Simulation summary

Q: What does r2SCAN give for Ba4Ge2SeS7 (P1) (on the lattice of Ba4Si2SeS7)?
A: The static k value is 14.3.

Q: What does HSEsol give for HfZrPd3Ag (Imm2, orthorhombic)?
A: The atomic volume is 16.9 Å3/atom.

Task: estimate the HSE06 result for SnGe2C (R3m, rhombohedral) (under 6 GPa).
Answer: N(E) within ~0.2 eV of EF 0.016 states/eV per atom

Task: estimate the r2SCAN result for GaAlN2 (R3m, rhombohedral) (remark: without LO-TO splitting).
Answer: highest phonon wavenumber at q = 0 (without LO–TO splitting) 801 cm⁻¹

Q: What does evGW0@r²SCAN give for HgGa2S2Se2 (C2, monoclinic) (under 2 GPa)?
A: The computed Eg (direct) is 2.530 eV.

Task: estimate the PBEsol result for SrPbSO6 (P312, trigonal).
Answer: computed Eg (direct) 1.623 eV

Task: estimate the r²SCAN+rVV10 result for NiPtCu2 (C2/m).
Answer: computed band gap Eg 0.00 eV

Task: estimate the SevenNet-l3i5 (machine-learned potential) result for Ti4WNi3 (P4/mmm, tetragonal) (remark: doubtful: it relaxed to a cell whose proportions differ from the given one's by over 8%).
Answer: bulk elastic modulus 169 GPa

Task: estimate the SevenNet-0 (machine-learned potential) result for K4H3F (I4/mmm, tetragonal).
Answer: lowest optical-branch frequency at the BZ center (negative for an imaginary mode) 82.93 cm⁻¹

Q: What does r2SCAN give for Sr2AuAl (R3m, rhombohedral)?
A: The 300 K lattice-scattering resistivity in the basal plane is 30.55 μΩ·cm, the phonon-induced electrical resistivity in the c direction at 300 K is 48.56 μΩ·cm, the λe-ph is 0.367 and the electron mean free path (EMFP) at 300 K is 6.370 nm.

Task: estimate the HISS result for Al2B (P-3m1, trigonal).
Answer: lowest optical-branch frequency at the BZ center (negative for an imaginary mode) 103.8 cm⁻¹

Q: What does LDA give for CaPbF4 (P4/mmm)?
A: The atomic volume is 14.4 Å3/atom.

Q: What does PBEsol give for Ga3Al2AsP4 (Imm2, orthorhombic)?
A: The VRH shear modulus G is 47.99 GPa, the VRH Young's modulus is 120.6 GPa, the Poisson's ratio (Voigt–Reuss–Hill average) is 0.256, the empirically predicted hardness HV is 7.247 GPa and the longitudinal wave velocity of the polycrystalline aggregate is 6.292 km s⁻¹.

Task: estimate the HSE06 result for delafossite copper(I) gallium oxide (R-3m, rhombohedral).
Answer: computed band gap Eg 2.44 eV
When it is measured, the band gap is 2.55 eV (powder, optical absorption).

Q: What does r2SCAN give for V7Ge (Pm-3)?
A: The lowest optical-branch frequency at the BZ center (negative for an imaginary mode) is 145.6 cm⁻¹.

Q: What does LDA give for rutile tungsten(IV) oxide?
A: The N(E) within ~0.4 eV of EF is 0.313 states/eV per atom.

Q: What does rVV10 give for Pb3Bi2Se6 (R-3m)?
A: The hole effective mass (harmonic mean over directions) is 0.172 m₀, the VRH shear modulus G is 24.17 GPa, the VRH Young's modulus is 61.06 GPa, the elastic constant C11 is 81.67 GPa and the elastic constant C12 is 24.29 GPa.

Task: estimate the PBEsol result for ZrGe2 (Cmcm) (remark: without LO-TO splitting).
Answer: highest phonon wavenumber at q = 0 (without LO–TO splitting) 256 cm⁻¹

Task: estimate the r²SCAN+D4 result for Mg2ZnCd3O6 (P1, triclinic) (remark: doubtful).
Answer: hole effective mass (harmonic mean over directions) 0.718 m₀

Q: What does SevenNet-l3i5+D3(BJ) (machine-learned potential) give for Al5PAsSb3 (Imm2, orthorhombic)?
A: The Debye temperature (elastic) is 281.0 K.

Task: estimate the PET-OMat-S (machine-learned potential) result for In4Al2NSb2As3 (Pm).
Answer: VRH shear modulus G 25.42 GPa, VRH Young's modulus 65.50 GPa, highest zone-center phonon frequency of the computed cell 464.6 cm⁻¹, energy relative to the composition-weighted average of In4Al2NSb5 and In4Al2NAs5 in their Pm forms 16.87 meV/atom, Poisson's ratio (Voigt–Reuss–Hill average) 0.288 and empirically predicted hardness HV 3.839 GPa

Q: What does r2SCAN give for HfPd2Ni (I4/mmm, tetragonal) (remark: doubtful: differences from other cells or methods may come from unequal k-meshes, smearings or other settings)?
A: The lowest optical-branch frequency at the BZ center (negative for an imaginary mode) is 128.2 cm⁻¹.

Q: What does HISS give for C54 titanium disilicide (biaxially strained by +2% in the (010) plane)?
A: The computed band gap Eg is 0.00 eV.
Experiment gives unstrained TiSi2 (face-centred orthorhombic, Fddd) a band gap of 0 eV (a metal, no gap).

Task: estimate the rigid-ion Morse (force field) result for ZnGeO3 (zinc metagermanate) (Amm2, orthorhombic).
Answer: lowest optical-branch frequency at the BZ center (negative for an imaginary mode) 50.71 cm⁻¹

Q: What does r2SCAN give for SnCaF4 (P4/mmm)?
A: The density ρ is 4.353 g/cm3, the average nearest-neighbor distance ⟨dNN⟩ is 2.408 angstrom, the a-axis length is 3.961 angstrom, the c-axis length is 5.708 angstrom and the mean distance d_avg of the 8 nearest atoms from the Sn site is 2.493 angstrom.

Q: What does r2SCAN give for PtNi7 (Fm-3m)?
A: The atomic volume is 11.3 Å3/atom.

Task: estimate the SevenNet-l3i5 (machine-learned potential) result for Ti2SiGe (Cmmm) (remark: doubtful: it relaxed to a cell whose proportions differ from the given one's by over 8%).
Answer: VRH shear modulus G 14.67 GPa, VRH Young's modulus 41.80 GPa, Poisson's ratio (Voigt–Reuss–Hill average) 0.425, longitudinal wave velocity of the polycrystalline aggregate 4.575 km s⁻¹, polycrystalline transverse sound velocity 1.652 km s⁻¹ and Debye temperature (elastic) 225.7 K

Task: estimate the WC result for PdCd2Au (Fmmm, orthorhombic).
Answer: N(E) within ~0.4 eV of EF 0.350 states/eV per atom

Q: What does r2SCAN give for LaHS2 (P21/m)?
A: The atomic volume is 22.4 Å3/atom.

Task: estimate the PBEsol result for Al5NP4 (I-4, tetragonal) (remark: doubtful).
Answer: conduction-band effective mass 0.30 m₀

Q: What does LDA give for Rb2TeO4 (rubidium tellurate) (I4/mmm, tetragonal) (remark: doubtful: it includes the strain energy of another functional's geometry)?
A: The formation enthalpy is -1.71 eV/atom.

Task: estimate the PBEsol result for CsZnBiF6 (P312) (-1.5% biaxial strain in the (10-10) plane) (remark: without LO-TO splitting).
Answer: highest phonon wavenumber at q = 0 (without LO–TO splitting) 429 cm⁻¹